Q: What does HISS give for the (100) surface of Y2GaSi2 (space group Immm) (6.0 Å film)?
A: The electronic density of states near the Fermi level (within about 0.2 eV) is 0.542 states/eV per atom.

Task: estimate the HSE06 result for LiAg$_{3}$Cl$_{4}$ (space group I$\bar{4}$2m, No. 121).
Answer: calculated widest DOS gap near the Fermi level E$_{F}$ 3.425 eV and calculated HOMO-LUMO energy gap ΔE$_{HL}$ 3.425 eV

Task: estimate the PBEsol result for the point defect Sb$_{Si}$ (site 4 of 8) in ordered Hf$_{0.375}$Ti$_{0.625}$Si (space group Pm, No. 6) (on 1 of 16 sublattice sites).
Answer: electronic density of states near the Fermi level (within about 0.4 eV) 0.397 states/eV per atom

Task: estimate the MS-B86bl result for the FeGa$_{2}$Al$_{6}$(10$\bar{1}$0) surface (space group P$\bar{6}$2m, No. 189) (d$_{slab}$ = 18.2 Å).
Answer: electronic density of states near the Fermi level (within about 0.2 eV) 0.305 states/eV per atom, spin polarisation in the vicinity of the Fermi level 7.05 % and largest atomic spin magnetic moment 1.006 μB

Q: What does PBEsol give for As substituting for N (site 1 of 2) in Ti2NbMo3N6 (space group R3) (1 in 24)?
A: The substitution energy E$_{sub}$ is 4.81 eV.

Task: estimate the MACE-MPA-0 (machine-learned potential) result for the (010) surface of Ga5P3As2 (space group Cm) (3.9 Å film).
Answer: surface energy γ 0.60 J/m²

Task: estimate the PBEsol result for Rb$_{5}$RaK$_{4}$Cu$_{2}$Sb$_{4}$ (space group Cm, No. 8) (short dopant–dopant distance) (remark: doubtful).
Answer: energy change ΔE on forming the pair from isolated defects 0.024 eV

Q: What does r2SCAN give for the CuCrS$_{2}$(11$\bar{2}$0) surface (space group R3m, No. 160) (d$_{slab}$ = 3.5 Å)?
A: The calculated bandgap is 0.00 eV.
When CuCrS2 (R3m) is measured, the band gap is 0.83 eV (nanostructure, UV-vis-NIR absorption).

Q: What does PBEsol give for the point defect Hf$_{Ti}$ in TiMoAuAl (space group Pmmm, No. 47) (on 1 of 8 sublattice sites)?
A: The electronic density of states near the Fermi level (within about 0.4 eV) is 0.649 states/eV per atom.

Q: What does rev-vdW-DF2 give for a neutral Ta-on-In antisite in Ta3In (space group Pm-3n) (32-atom cell)?
A: The electronic density of states near the Fermi level (within about 0.4 eV) is 1.095 states/eV per atom.

Task: estimate the r2SCANh result for ordered GaSe$_{0.75}$S$_{0.25}$ (space group P$\bar{6}$m2, No. 187).
Answer: calculated widest DOS gap near the Fermi level E$_{F}$ 1.895 eV and calculated HOMO-LUMO energy gap ΔE$_{HL}$ 1.895 eV

Q: What does PET-OMat-S (machine-learned potential) give for the ZrTiCoPd(110) surface (space group P4mm, No. 99) (d$_{slab}$ = 6.3 Å)?
A: The surface energy γ is 1.45 J/m².

Task: estimate the PBEsol result for Mg$_{2}$AgGaSe$_{4}$ (space group I$\bar{4}$2m, No. 121).
Answer: hole effective mass (harmonic mean over directions) 0.409 mₑ, G$_{H}$ 16.19 GPa, VRH-averaged elastic modulus E 44.07 GPa, elastic stiffness coefficient c$_{11}$ 67.49 GPa, elastic stiffness coefficient c$_{12}$ 48.04 GPa and elastic stiffness coefficient c$_{13}$ 45.88 GPa

Q: What does PBEsol give for VFeGa (space group I4mm, No. 107)?
A: The elastic stiffness coefficient c$_{13}$ is 174.3 GPa, the elastic stiffness coefficient c$_{33}$ is 232.4 GPa, the elastic stiffness coefficient c$_{44}$ is 115.3 GPa, the ν$_{H}$ is 0.304, the longitudinal wave velocity of the polycrystalline aggregate is 6.327 km/s and the aggregate shear-wave velocity V$_{S}$ is 3.355 km/s.

Task: estimate the HSE06 result for the ordered In$_{0.25}$Al$_{0.75}$P$_{0.25}$As$_{0.75}$(11$\bar{2}$0) surface (space group R3m, No. 160) (d$_{slab}$ = 8.1 Å).
Answer: VBM depth below vacuum 5.84 eV

Task: estimate the LDA result for MnPd$_{2}$Pt$_{2}$Zn$_{3}$ (space group Pmmm, No. 47).
Answer: electronic density of states near the Fermi level (within about 0.4 eV) 0.305 states/eV per atom, spin polarisation in the vicinity of the Fermi level -15.48 % and largest atomic spin magnetic moment 3.751 μB

Q: What does rev-vdW-DF2 give for Au$_{6}$AgSn$_{8}$ (space group R$\bar{3}$, No. 148)?
A: The calculated bandgap is 0.00 eV.

Q: What does SOGGA give for the point defect P$_{O}$ in Ca$_{4}$IrO$_{6}$ (space group R$\bar{3}$c, No. 167) (4.17% P doping)?
A: The net μ$_{spin}$ per cell is 1.002 μB and the largest atomic spin magnetic moment is 0.429 μB.

Task: estimate the MACE-MPA-0 (machine-learned potential) result for the point defect N$_{O}$ (next to 4 Sr) in Sr$_{2}$Ru$_{2}$O$_{7}$ (space group I4$_{1}$/amd, No. 141) (on 1 of 28 sublattice sites).
Answer: substitution energy E$_{sub}$ 5.34 eV

Q: What does optB88-vdW give for Sr$_{2}$NbN$_{3}$ (space group C2/c, No. 15) (remark: doubtful: it includes the strain energy of another functional's geometry)?
A: The ΔH$_{f}$ is -1.60 eV/atom.

Task: estimate the r2SCAN result for the neutral point defect V$_{Ba}$ in Ba$_{2}$SrZn$_{2}$Ga$_{2}$ (space group R$\bar{3}$m, No. 166) (28-atom supercell).
Answer: average outward displacement of the defect's nearest neighbors 0.006 Å and maximum atomic displacement in the host lattice 0.077 Å

Q: What does HISS+SOC give for an isolated sheet of ordered HfS$_{1.5}$Te$_{0.5}$ (space group Pm, No. 6) (1L)?
A: The calculated smallest direct gap is 0.900 eV.

Q: What does LDA give for the neutral point defect Si$_{Rh}$ in YbRh$_{2}$Si$_{2}$ (space group I4/mmm, No. 139) (25-atom supercell)?
A: The electronic density of states near the Fermi level (within about 0.4 eV) is 0.414 states/eV per atom.

Task: estimate the HISS result for the AlSnO$_{3}$(11$\bar{2}$0) surface (space group P$\bar{3}$1m, No. 162) (d$_{slab}$ = 5.0 Å).
Answer: VBM depth below vacuum 8.12 eV

Task: estimate the HSE06+D3(BJ) result for an isolated sheet of Pt$_{3}$TaTeSe$_{7}$ (space group Pm, No. 6) (2 monolayers).
Answer: calculated bandgap 0.00 eV

Task: estimate the r2SCAN result for the WMoCr(11$\bar{2}$0) surface (space group P3m1, No. 156) (d$_{slab}$ = 4.3 Å).
Answer: mean NN distance 2.439 Å, film thickness measured between the outermost atomic centers 2.195 Å and closest atom–atom distance 2.397 Å

Q: What does r2SCAN+rVV10 give for a neutral In interstitial in La9In3O2 (space group P-3m1) (28-atom cell)?
A: The electronic density of states near the Fermi level (within about 0.4 eV) is 0.822 states/eV per atom.

Q: What does HSE06 give for Mg4Pt4ZnIn3 (space group P-43m)?
A: The bulk modulus B is 86 GPa.

Task: estimate the PBEsol result for the B$_{4}$NP$_{2}$As(010) surface (space group Cm, No. 8) (d$_{slab}$ = 7.6 Å).
Answer: EA 4.56 eV

Task: estimate the HSE06 result for Sb substituting for Mg (12-fold site) in MgB7 (space group C2/m) (1 in 8).
Answer: calculated HOMO-LUMO energy gap ΔE$_{HL}$ 0.000 eV

Task: estimate the r2SCAN result for the point defect Ge$_{Au}$ in A15 V$_{3}$Au (on 1 of 8 sublattice sites).
Answer: substitution energy E$_{sub}$ -1.63 eV

Q: What does r2SCAN+D3(BJ) give for AsP$_{3}$ (space group P$\bar{1}$, No. 2)?
A: The atomic volume is 20.5 Å3/atom.